AlO6PaV in P312, No. 149 | r²SCAN | volume per atom: 11 A^3/atom
BaF6Nb in R-3m, No. 166 | r²SCAN | volume per atom: 15 A^3/atom
YPdAuSi2 in I-4m2 | r²SCAN | volume per atom: 18 A^3/atom
Ba2Ga5Pd3 in Ibam, No. 72 | r²SCAN | volume per atom: 21 A^3/atom
MgPt4Sc2Zn in R-3m, No. 166 | r²SCAN | volume per atom: 16 A^3/atom
CuScY in Pnma, No. 62 | r²SCAN | volume per atom: 22 A^3/atom
KDy(SeO4)2 in P-3 | r²SCAN | volume per atom: 17 A^3/atom [experimental value: KDy(SeO4)2 (Pna21): volume = 14.55 Å³/atom (diffraction)]
C4H5N2SCl in Cmcm, No. 63 | r2SCAN+rVV10 | volume per atom: 13 A^3/atom [experimental value: volume = 13.02 Å³/atom (295 K, diffraction)]